Calculated properties

Within DFT (r2SCAN), WMoN2 [Imm2] (+0.5% uniaxial strain along [100]) (remark: doubtful: the average over energy may be far from the value at the Fermi level itself, and can even change the other way) is found to have a DOS near E_F (about ±0.2 eV) of 0.413 states/eV per atom.
Experiment gives Zn3P2 (P42/nmc) a volume of 18.59 Å³/atom (diffraction). Zn3P2 [Pn-3m] was studied in DFT (PBEsol), where its volume equals 18.3 Å³ per atom.